crystal	space group	case	theory	remark	result	expt.
β-Sn3N4	P63/m	-	MACE-MPA-0 (machine-learned potential)	-	arithmetic mean of the Voigt and Reuss shear moduli 36.56 GPa; modulus of elasticity (Hill average) 100.2 GPa; total-energy difference E − E_P31c -2.74 meV per atom; Poisson's ratio from the Hill-averaged bulk and shear moduli 0.370; hardness (Vickers, empirical estimate) 5.521 GPa; aggregate compressional wave velocity V$_P$ 5.561 km/s	Sn3N4 (γ, spinel, Fd-3m): shear modulus 64 GPa (nanoindentation), Vickers hardness 11 GPa
InGa$_3$Sb$_3$As	Cm	-	PET-OMat-S (machine-learned potential)	-	arithmetic mean of the Voigt and Reuss shear moduli 26.09 GPa; modulus of elasticity (Hill average) 65.33 GPa; Poisson's ratio from the Hill-averaged bulk and shear moduli 0.252; hardness (Vickers, empirical estimate) 3.939 GPa; aggregate compressional wave velocity V$_P$ 3.851 km/s; polycrystalline shear wave velocity 2.217 km/s	-
Ag-Cu-In compound Ag$_2$CuIn	P3m1	-	PET-MAD-S 1.6 (machine-learned potential)	-	arithmetic mean of the Voigt and Reuss shear moduli 25.43 GPa; modulus of elasticity (Hill average) 68.87 GPa; elastic stiffness coefficient c$_{11}$ 98.84 GPa; elastic stiffness coefficient c$_{12}$ 65.89 GPa; elastic stiffness coefficient c$_{13}$ 62.60 GPa; elastic stiffness coefficient c$_{33}$ 132.0 GPa	-
CdZnSeO	I2$_1$2$_1$2$_1$	-	GGA-PBEsol	-	arithmetic mean of the Voigt and Reuss shear moduli 18.29 GPa; modulus of elasticity (Hill average) 51.10 GPa; Poisson's ratio from the Hill-averaged bulk and shear moduli 0.397; aggregate compressional wave velocity V$_P$ 4.231 km/s; polycrystalline shear wave velocity 1.749 km/s; Debye temperature from elastic wave velocities 221.1 K	-
Cr$_2$PI	Pmn2$_1$	-	SevenNet-l3i5 (machine-learned potential)	doubtful	arithmetic mean of the Voigt and Reuss shear moduli 42.38 GPa; modulus of elasticity (Hill average) 113.4 GPa; Poisson's ratio from the Hill-averaged bulk and shear moduli 0.338; aggregate compressional wave velocity V$_P$ 5.480 km/s; polycrystalline shear wave velocity 2.711 km/s; Debye temperature from elastic wave velocities 340.4 K	-
titanium orthosilicate	P$\bar{3}$m1	-	rigid-ion Morse (force field)	-	arithmetic mean of the Voigt and Reuss shear moduli 35.34 GPa; modulus of elasticity (Hill average) 95.52 GPa; elastic stiffness coefficient c$_{11}$ 152.8 GPa; elastic stiffness coefficient c$_{12}$ 82.86 GPa; elastic stiffness coefficient c$_{13}$ 74.80 GPa; elastic stiffness coefficient c$_{33}$ 198.4 GPa	-
Mg6LuSc	P-6m2	-	PET-OMAD-S (machine-learned potential)	-	arithmetic mean of the Voigt and Reuss shear moduli 24.14 GPa; modulus of elasticity (Hill average) 60.93 GPa; elastic stiffness coefficient c$_{11}$ 77.77 GPa; elastic stiffness coefficient c$_{12}$ 34.87 GPa; elastic stiffness coefficient c$_{13}$ 17.11 GPa; elastic stiffness coefficient c$_{33}$ 90.80 GPa	-
Ti-Co-Cu-Al compound TiCoCu$_2$Al$_8$	P422	-	SevenNet-0 (machine-learned potential)	-	arithmetic mean of the Voigt and Reuss shear moduli 12.31 GPa; modulus of elasticity (Hill average) 35.47 GPa; elastic stiffness coefficient c$_{11}$ 128.0 GPa; elastic stiffness coefficient c$_{12}$ 109.8 GPa; elastic stiffness coefficient c$_{13}$ 84.97 GPa; elastic stiffness coefficient c$_{33}$ 100.6 GPa	-
Li-Ag compound LiAg$_2$	P$\bar{3}$m1	-	PET-OMAD-S (machine-learned potential)	-	arithmetic mean of the Voigt and Reuss shear moduli 29.87 GPa; modulus of elasticity (Hill average) 78.23 GPa; elastic stiffness coefficient c$_{11}$ 134.4 GPa; elastic stiffness coefficient c$_{12}$ 58.76 GPa; elastic stiffness coefficient c$_{13}$ 28.52 GPa; elastic stiffness coefficient c$_{33}$ 121.5 GPa	-
Ni$_8$CN	P4/mmm	-	MACE-MPA-0 (machine-learned potential)	-	arithmetic mean of the Voigt and Reuss shear moduli 80.97 GPa; modulus of elasticity (Hill average) 216.1 GPa; elastic stiffness coefficient c$_{11}$ 371.3 GPa; elastic stiffness coefficient c$_{12}$ 141.8 GPa; elastic stiffness coefficient c$_{13}$ 139.6 GPa; elastic stiffness coefficient c$_{33}$ 373.0 GPa	-
hafnium titanium sulfide HfTiS$_4$	P$\bar{3}$m1	-	r²SCAN+rVV10	-	arithmetic mean of the Voigt and Reuss shear moduli 28.71 GPa; modulus of elasticity (Hill average) 69.60 GPa; elastic stiffness coefficient c$_{11}$ 155.9 GPa; elastic stiffness coefficient c$_{12}$ 31.31 GPa; elastic stiffness coefficient c$_{13}$ 9.13 GPa	-
Co$_4$GeSi$_3$	Pmc2$_1$	-	SevenNet-0 (machine-learned potential)	-	arithmetic mean of the Voigt and Reuss shear moduli 62.53 GPa; modulus of elasticity (Hill average) 167.7 GPa	-
stishovite (silicon dioxide)	-	-	r²SCAN+D3(BJ)-ATM	-	arithmetic mean of the Voigt and Reuss shear moduli 229.1 GPa; modulus of elasticity (Hill average) 553.4 GPa; elastic stiffness coefficient c$_{11}$ 460.3 GPa; elastic stiffness coefficient c$_{12}$ 211.2 GPa; elastic stiffness coefficient c$_{13}$ 197.1 GPa	shear modulus 220 GPa (ultrasonic sound velocities), Young's modulus 536.16 GPa (stishovite, 298 K, isotropic aggregate average from single-crystal elastic constants), C11 453 GPa (stishovite (rutile structure), 298 K), C12 211 GPa (stishovite (rutile structure), 298 K), C13 204 GPa (stishovite, Brillouin scattering)
pyrite-type stannic oxide	Pa$\bar{3}$	-	rigid-ion Morse (force field)	-	arithmetic mean of the Voigt and Reuss shear moduli 129.2 GPa; modulus of elasticity (Hill average) 326.4 GPa; elastic stiffness coefficient c$_{11}$ 417.8 GPa; elastic stiffness coefficient c$_{12}$ 136.1 GPa; elastic stiffness coefficient c$_{44}$ 121.9 GPa; Poisson's ratio from the Hill-averaged bulk and shear moduli 0.263	SnO2 (P42/mnm): Young's modulus 263 GPa (298 K), Poisson's ratio 0.29 (single crystal, Voigt-Reuss-Hill average of ultrasonic elastic constants); SnO2 (cassiterite (rutile structure), P42/mnm): shear modulus 101.8 GPa (298 K, isotropic average)
Ca$_6$AuSiN$_2$	Fm$\bar{3}$m	in the unit cell of Ca$_6$SiGeN$_2$	MACE-MPA-0 (machine-learned potential)	-	arithmetic mean of the Voigt and Reuss shear moduli 29.61 GPa; modulus of elasticity (Hill average) 72.07 GPa; elastic stiffness coefficient c$_{11}$ 75.53 GPa; elastic stiffness coefficient c$_{12}$ 25.90 GPa; elastic stiffness coefficient c$_{44}$ 33.32 GPa; Poisson's ratio from the Hill-averaged bulk and shear moduli 0.217	-
γ-copper iodide	F$\bar{4}$3m	-	PET-OMat-S (machine-learned potential)	-	arithmetic mean of the Voigt and Reuss shear moduli 12.13 GPa; modulus of elasticity (Hill average) 33.09 GPa; elastic stiffness coefficient c$_{11}$ 49.03 GPa; elastic stiffness coefficient c$_{12}$ 36.34 GPa; elastic stiffness coefficient c$_{44}$ 18.68 GPa; Poisson's ratio from the Hill-averaged bulk and shear moduli 0.364	C11 45.1 GPa (sphalerite), C12 30.7 GPa (sphalerite), C44 18.2 GPa (sphalerite)
Cd$_2$AsI	P3m1	-	PBEsol+D3(BJ)	doubtful	arithmetic mean of the Voigt and Reuss shear moduli 4.46 GPa; modulus of elasticity (Hill average) 12.78 GPa; elastic stiffness coefficient c$_{11}$ 62.96 GPa; elastic stiffness coefficient c$_{12}$ 49.31 GPa; elastic stiffness coefficient c$_{13}$ 9.98 GPa; elastic stiffness coefficient c$_{33}$ 41.88 GPa	-
SiGe	R-3m	on the lattice of SiSn	MACE-MPA-0 (machine-learned potential)	-	arithmetic mean of the Voigt and Reuss shear moduli 26.55 GPa; modulus of elasticity (Hill average) 57.74 GPa; elastic stiffness coefficient c$_{11}$ 78.32 GPa; elastic stiffness coefficient c$_{12}$ 11.47 GPa; elastic stiffness coefficient c$_{13}$ -0.63 GPa; elastic stiffness coefficient c$_{33}$ 44.45 GPa	-
Cu$_5$HgSbO$_6$	P$\bar{3}$1c	-	SevenNet-0 (machine-learned potential)	-	arithmetic mean of the Voigt and Reuss shear moduli 20.22 GPa; modulus of elasticity (Hill average) 57.58 GPa; elastic stiffness coefficient c$_{11}$ 140.7 GPa; elastic stiffness coefficient c$_{12}$ 116.5 GPa; elastic stiffness coefficient c$_{13}$ 104.7 GPa; elastic stiffness coefficient c$_{33}$ 210.4 GPa	-
L12 NbRu$_3$	Pm$\bar{3}$m	-	PET-OMat-S (machine-learned potential)	-	arithmetic mean of the Voigt and Reuss shear moduli 114.8 GPa; modulus of elasticity (Hill average) 298.5 GPa; elastic stiffness coefficient c$_{11}$ 347.6 GPa; elastic stiffness coefficient c$_{12}$ 200.5 GPa; elastic stiffness coefficient c$_{44}$ 154.7 GPa; Poisson's ratio from the Hill-averaged bulk and shear moduli 0.301	-
cadmium mercury telluride CdHg$_4$Te$_5$	I$\bar{4}$m2	-	GGA-PBE	-	arithmetic mean of the Voigt and Reuss shear moduli 12.94 GPa; modulus of elasticity (Hill average) 34.47 GPa; elastic stiffness coefficient c$_{11}$ 55.85 GPa; elastic stiffness coefficient c$_{12}$ 18.39 GPa; elastic stiffness coefficient c$_{13}$ 29.14 GPa; elastic stiffness coefficient c$_{33}$ 43.39 GPa	Hg0.8Cd0.2Te (alloy, F-43m): Young's modulus 48.1 GPa (single crystal, (111) face, Bridgman-grown)
Al$_2$AsSb	R3m	-	PET-OMat-S (machine-learned potential)	-	arithmetic mean of the Voigt and Reuss shear moduli 32.03 GPa; modulus of elasticity (Hill average) 80.85 GPa; elastic stiffness coefficient c$_{11}$ 103.7 GPa; elastic stiffness coefficient c$_{12}$ 34.56 GPa; elastic stiffness coefficient c$_{13}$ 29.88 GPa; elastic stiffness coefficient c$_{33}$ 114.4 GPa	-
LiGaSSe	I2$_1$2$_1$2$_1$	-	SevenNet-0 (machine-learned potential)	-	arithmetic mean of the Voigt and Reuss shear moduli 17.10 GPa; modulus of elasticity (Hill average) 44.05 GPa; Poisson's ratio from the Hill-averaged bulk and shear moduli 0.288; aggregate compressional wave velocity V$_P$ 4.052 km/s; polycrystalline shear wave velocity 2.211 km/s; Debye temperature from elastic wave velocities 260.9 K	-
Cr-Mo-Al compound CrMoAl$_8$	C2/m	-	PET-OMat-S (machine-learned potential)	-	arithmetic mean of the Voigt and Reuss shear moduli 57.87 GPa; modulus of elasticity (Hill average) 147.8 GPa; Poisson's ratio from the Hill-averaged bulk and shear moduli 0.277; aggregate compressional wave velocity V$_P$ 6.832 km/s; polycrystalline shear wave velocity 3.795 km/s; Debye temperature from elastic wave velocities 509.9 K	-
TaV2N3	Cm	-	MACE-MPA-0 (machine-learned potential)	-	arithmetic mean of the Voigt and Reuss shear moduli 115.4 GPa; modulus of elasticity (Hill average) 305.7 GPa; Poisson's ratio from the Hill-averaged bulk and shear moduli 0.325; aggregate compressional wave velocity V$_P$ 6.870 km/s; polycrystalline shear wave velocity 3.499 km/s; Debye temperature from elastic wave velocities 550.4 K	-
Ga$_3$NPAs	Imm2	-	PBEsol+D3(BJ)	-	arithmetic mean of the Voigt and Reuss shear moduli 51.90 GPa; modulus of elasticity (Hill average) 132.1 GPa; Poisson's ratio from the Hill-averaged bulk and shear moduli 0.272; hardness (Vickers, empirical estimate) 7.837 GPa; aggregate compressional wave velocity V$_P$ 5.639 km/s; polycrystalline shear wave velocity 3.154 km/s	-
NaCl-type lithium bromide	-	-	GGA-PBEsol	-	arithmetic mean of the Voigt and Reuss shear moduli 19.12 GPa; modulus of elasticity (Hill average) 47.02 GPa; elastic stiffness coefficient c$_{11}$ 53.10 GPa; elastic stiffness coefficient c$_{12}$ 16.89 GPa; elastic stiffness coefficient c$_{44}$ 19.83 GPa	shear modulus 15.02 GPa (NaCl structure, polycrystal, 298 K, Voigt-Reuss-Hill average of single-crystal constants, from single-crystal elastic constants), Young's modulus 37.67 GPa (NaCl structure, polycrystal, 298 K, Voigt-Reuss-Hill average of single-crystal constants, from single-crystal elastic constants), C11 39.4 GPa (300 K), C12 18.8 GPa (single crystal, 298 K), C44 19.1 GPa (rock salt, single crystal)
Hf2PtNiSn2	R3m	-	MACE-MPA-0 (machine-learned potential)	-	arithmetic mean of the Voigt and Reuss shear moduli 62.15 GPa; modulus of elasticity (Hill average) 162.1 GPa; elastic stiffness coefficient c$_{11}$ 222.1 GPa; elastic stiffness coefficient c$_{12}$ 99.95 GPa; elastic stiffness coefficient c$_{13}$ 94.31 GPa; elastic stiffness coefficient c$_{33}$ 222.7 GPa	-
hafnium niobium oxide HfNb$_3$O$_8$	R$\bar{3}$m	-	MACE-MPA-0 (machine-learned potential)	-	arithmetic mean of the Voigt and Reuss shear moduli 75.12 GPa; modulus of elasticity (Hill average) 206.9 GPa; elastic stiffness coefficient c$_{11}$ 383.9 GPa; elastic stiffness coefficient c$_{12}$ 207.6 GPa; elastic stiffness coefficient c$_{13}$ 252.8 GPa; elastic stiffness coefficient c$_{33}$ 326.6 GPa	-
ScSi2NbO8	I-4m2	-	MACE-MPA-0+D3(BJ) (machine-learned potential)	-	arithmetic mean of the Voigt and Reuss shear moduli 90.87 GPa; modulus of elasticity (Hill average) 238.3 GPa; elastic stiffness coefficient c$_{11}$ 367.7 GPa; elastic stiffness coefficient c$_{12}$ 78.82 GPa; elastic stiffness coefficient c$_{13}$ 143.7 GPa; elastic stiffness coefficient c$_{33}$ 452.5 GPa	-
CoPdSi2	P4mm	-	PET-OMat-S (machine-learned potential)	-	arithmetic mean of the Voigt and Reuss shear moduli 66.61 GPa; modulus of elasticity (Hill average) 176.9 GPa; Poisson's ratio from the Hill-averaged bulk and shear moduli 0.328; aggregate compressional wave velocity V$_P$ 6.033 km/s; polycrystalline shear wave velocity 3.053 km/s; Debye temperature from elastic wave velocities 434.8 K	-
GaAlSb2	P3m1	-	PET-OMAD-S (machine-learned potential)	-	arithmetic mean of the Voigt and Reuss shear moduli 26.31 GPa; modulus of elasticity (Hill average) 66.89 GPa; elastic stiffness coefficient c$_{11}$ 85.12 GPa; elastic stiffness coefficient c$_{12}$ 33.35 GPa; elastic stiffness coefficient c$_{13}$ 25.08 GPa; elastic stiffness coefficient c$_{33}$ 101.2 GPa	-